Calculated properties

## In₇Sb₇S₇P₂Te₁₂ (P1), middle pair
PBEsol+D3 results
calculated gap between filled and empty levels: 0.000 eV

## β-SbO₂(0 0 1) slab, 9.2 Å film
DFT-PBEsol results
work function: 5.33 eV

## CaB2SnO6 (R-3), Al substituting for Sn, 1 in 4
DFT-PBE results
calculated widest gap near the Fermi level: 3.784 eV
calculated gap between filled and empty levels: 0.000 eV

## AuPS₄(1 0 0) slab (I4̄), 16.4 Å film
vdW-DF-cx results
remark: doubtful: it includes the strain energy of another functional's geometry
surface energy: -0.09 J/m2

## ordered Ge₀.₄Si₀.₆ (Cm), P at the Si position (site 4 of 6), 1 in 18
DFT (LDA) results
calculated widest gap near the Fermi level: 0.370 eV
calculated gap between filled and empty levels: 0.000 eV

## barium copper sulfide BaCu₂S₂ (I4/mmm), (1 0 0) surface plane, 5.8 Å film
DFT-PBEsol results
surface energy: 0.87 J/m2

## NaO₃Cl(0 0 1) slab (P2₁/m), 6.2 Å film
vdW-DF-C09 results
ionization potential: 6.63 eV

## In3P2As (P3m1), Ru substituting for In (next to 1 As and 3 P), 1 in 12
SCAN results
remark: doubtful: it includes the strain energy of another functional's geometry
substitution energy: 1.78 eV

## intermetallic CaAgZn(0 0 1) slab (C2/m), 21.1 Å film
PET-OMat-S (machine-learned potential) results
surface energy: 0.52 J/m2

## lanthanum rhodium germanide LaRhGe₃ (I4mm), (1 0 0) surface plane, 4.4 Å film
DFT-r2SCAN results
work function: 4.23 eV

## K6Cl5Br (P2/m), (110) surface, 3.9 Å film
PBE+D3 results
remark: doubtful: it includes the strain energy of another functional's geometry
surface energy: 0.39 J/m2

## ordered Mg₀.₅Hg₀.₅S (R3m)
DFT-r2SCAN results
calculated widest gap near the Fermi level: 1.066 eV
calculated gap between filled and empty levels: 1.066 eV

## PtSTe(112̄0) slab (P3m1), 3.8 Å film
DFT-PBE results
ionization potential: 4.71 eV

## zinc-blende InP (F-43m)
HSE06@PBE results
calculated smallest direct gap: 1.114 eV
observed: band gap 1.42 eV (zincblende, direct)

## ZnCdPF (P6̄m2)
DFT (LDA) results
density of states within about 0.4 eV of the Fermi level: 0.086 states/eV per atom

## CdLiNaSiO₄ (Pmm2)
SCAN results
calculated band gap: 0.78 eV

## aluminum nitride AlN
DFT-PBEsol results
volume: 10.5 Å³/atom
observed: volume 10.43 Å³/atom (diffraction)

## Ti₈CN₃ (Cmmm), S at the N position (site 2 of 2), 1 in 6
DFT-r2SCAN results
remark: doubtful: it includes the strain energy of another functional's geometry
substitution energy: 2.13 eV

## BaHCl (P4/nmm), (100) surface, 8.7 Å film
HSE06@PBE results
calculated smallest direct gap: 4.703 eV

## MoNbS₂Se₂ (P3m1), neutral Se monovacancy (next to 3 Mo), 24-atom cell
GFN1-xTB (tight binding) results
remark: doubtful: it relaxed to a cell whose proportions differ from the given one's by over 8%
density of states within about 0.4 eV of the Fermi level: 0.618 states/eV per atom

## InGaSSe (P3m1), sheet, 1 layer
optB88-vdW results
calculated band gap: 1.41 eV

## NiRuGeSi (Pmn2₁)
SevenNet-l3i5 (machine-learned potential) results
lowest optical phonon at the zone centre (negative if imaginary): 112.5 cm⁻¹

## InGaO3 (R32)
DFT-PBE results
calculated band gap: 1.42 eV
observed: InGaO3 (β-Ga2O3 type, C2/m): band gap 3.3 eV (approximate)

## Al₃GaIn₂P₃As₃(0 1 0) slab (Cm), 6.1 Å film
WC results
electron affinity: 4.61 eV

## potassium phosphide K₃P (P6₃/mmc), (0001) surface plane, 15.2 Å film
revPBE+D3(BJ) results
remark: doubtful: it includes the strain energy of another functional's geometry
surface energy: 0.37 J/m2

## palladium nickel germanide PdNiGe₂ (Pmn2₁), (1 0 0) surface plane, 7.0 Å film
r2SCAN+rVV10 results
work function: 4.64 eV

## L10 NiZn (P4/mmm), (110) surface, 7.7 Å film
DFT-PBE results
density of states within about 0.2 eV of the Fermi level: 0.536 states/eV per atom

## hafnium titanium nitride Hf₂Ti₅N₇ (P1̄), neutral Hf monovacancy, 28-atom cell
DFT-r2SCAN results
density of states within about 0.4 eV of the Fermi level: 0.347 states/eV per atom

## GaAlSb2 (P3m1)
DFT-r2SCAN results
calculated smallest direct gap: 0.514 eV

## ruthenium aluminum nitride RuAl₂N₃ (Pmmn), (0 1 0) surface plane, 4.2 Å film
DFT-PBEsol results
mean distance to the nearest neighbour: 1.992 Å
distance between the film's outermost nuclei: 2.351 Å
shortest distance between two atoms: 1.950 Å

## ordered Ge₀.₂₅Si₀.₇₅O₂ (P2/m), B at the Si position (site 1 of 2), 1 in 12
DFT-PBE results
substitution energy: 4.99 eV

## MoS2, sheet
HSE06@PBE results
ionization potential: 6.04 eV